Simulation summary

LAK run on tetragonal NbBi (No. 109) (remark: without LO-TO splitting) finished: highest Γ-point phonon frequency = 186 1/cm
PBE+D3(BJ) run on tetragonal Ti₂CO₂ (No. 119), using the Ge₂CO₂ cell parameters (remark: without LO-TO splitting) finished: highest Γ-point phonon frequency = 789 1/cm
r2SCAN+rVV10 run on tetragonal zirconium silicon telluride (No. 129), -3% axial strain along [110] at fixed cross-section (remark: doubtful: it relaxed to a cell whose proportions differ from the given one's by over 8%; without LO-TO splitting) finished: highest Γ-point phonon frequency = 345 1/cm
rev-vdW-DF2 run on beta-H₂NiO₂, at 1 GPa (remark: without LO-TO splitting) finished: highest Γ-point phonon frequency = 3593 1/cm; vs experiment: H2NiO2 (P-3m1) at ambient pressure: highest zone-centre phonon = 3639 cm⁻¹ (powder, 295 K, infrared absorption)